{"compound": "Cu2SiTe3(0 0 1) surface", "space_group": "#119", "system": "slab: large", "method": "RPBE", "RPBE ΔE_ads(*H) [eV]": -0.08, "RPBE ΔE_ads(*S) [eV]": 0.10, "RPBE adsorption energy difference E_ads(H) − E_ads(S) [eV]": -0.18}
{"compound": "LaYSiPoO4", "space_group": "Pbcm", "method": "HSE06", "theoretical band gap [eV]": 2.39}
{"compound": "CsKO4PbTi", "space_group": "#146", "method": "r²SCAN", "shear modulus μ [GPa]": 11, "Young's modulus of elasticity [GPa]": 31}
{"compound": "Mg3In2SnTe8", "space_group": "P-4", "method": "r²SCAN+rVV10", "shear modulus μ [GPa]": 13, "Young's modulus of elasticity [GPa]": 33}
{"compound": "HfO6Pb2", "space_group": "#14", "method": "r²SCAN+rVV10", "shear modulus μ [GPa]": 56, "Young's modulus of elasticity [GPa]": 146}
{"compound": "Ge8O47TeTi16", "space_group": "#1", "system": "gap: HSE06, wavelength: 589, thickness: 500", "method": "r²SCAN with independent particles and HSE06's gap, at 589 nm", "refractive index at 589 nm (for photon energies below the direct gap)": 1.78, "refractive-index anisotropy Δn at 589 nm (when below the direct energy gap)": 0.042}
{"compound": "yttrium sesquitelluride", "space_group": "#206", "method": "r²SCAN+rVV10", "magnetization M [Bohr magnetons per atom]": 0.00}
{"compound": "silver(I) molybdate(0 0 1) surface", "space_group": "#70", "method": "the study of adsorption in HSE06+D4 (starting from r²SCAN+rVV10's structures)", "E_ads of CO (HSE06+D4) [eV]": -0.40}
{"compound": "P4PaTh2", "space_group": "#122", "method": "r²SCAN", "volumetric mass density [g/cm3]": 8.68, "E_coh per atom [eV per atom]": 6.05, "total density of states (TDOS) at EF [per eV per atom]": 0.625}
{"compound": "Au11C30PdZr33(0001) surface", "space_group": "#147", "method": "PET-MAD, on structures that it relaxed and DFT didn't", "remark": "on the PdAu3 side of (0001), next to Au and Pd", "MLIP energy of adjacent coadsorbed H2O fragments (MLIP-relaxed structures) [eV]": 0.99}
{"compound": "FeN2Ti(0 0 1) surface", "space_group": "#141", "system": "slab: large", "method": "r²SCAN", "F adsorption energy (r2SCAN) [eV]": -1.45}
{"compound": "FO4Y3", "space_group": "#166", "method": "r²SCAN", "ΔEf [eV per atom]": -3.96}
{"compound": "Au7In3Pd8(0 1 0) surface", "space_group": "#65", "method": "r²SCAN+rVV10", "vacuum work function [eV]": 4.88}
{"compound": "spinel cadmium thioaluminate", "space_group": "#227", "method": "r²SCAN+rVV10", "ΔEf [eV per atom]": -1.16}
{"compound": "Cr7GaN32TaZn23(0 1 1) surface", "space_group": "#8", "system": "spin-paired calculation", "method": "r²SCAN", "surface energy [J m-2]": 1.08}
{"compound": "AgBiCuSbS4", "space_group": "Pmn21", "method": "r²SCAN+D4", "volumetric mass density [g/cm3]": 5.78, "decomposition energy ΔEd (compound minus competing phases) [meV/atom]": 35}
{"compound": "Ge2IrNi9", "space_group": "#65", "method": "r²SCAN", "ΔEf [eV per atom]": -0.11}
{"compound": "LuMoS24Sc22Se24", "space_group": "#1", "method": "r²SCAN", "volumetric mass density [g/cm3]": 4.21}
{"compound": "lithium orthotantalate", "space_group": "#31", "experimental value": "Li3TaO4 (alloy, Fm-3m): smallest direct gap = 4.95 eV (diffuse reflectance)", "method": "PBE0", "theoretical smallest direct band-gap energy Eg,dir [eV]": 7.96, "volumetric mass density [g/cm3]": 4.90, "decomposition energy ΔEd (compound minus competing phases) [meV/atom]": 32}
{"compound": "Bi2KLaO2Ti2", "space_group": "#129", "method": "r²SCAN+rVV10", "maximum local magnetic moment [μ_B]": 0.55, "Js [T]": 0.00, "magnitude of the spin polarisation P at the Fermi energy [%]": 0.00, "min(E_non-FM) − EFM [meV per magnetic atom]": -32}
{"compound": "F3Sn", "space_group": "#148", "method": "r²SCAN", "r2SCAN-calculated ε_inf": 2.62}
{"compound": "Ag3GaZn2", "space_group": "#11", "method": "r²SCAN", "volumetric mass density [g/cm3]": 9.08, "E_coh per atom [eV per atom]": 2.40, "total density of states (TDOS) at EF [per eV per atom]": 0.254}
{"compound": "AlFeHf", "space_group": "#74", "method": "r²SCAN", "ΔEf [eV per atom]": -0.39}
{"compound": "Ga3NbRh4", "space_group": "#12", "method": "r²SCAN", "theoretical band gap [eV]": 0.00}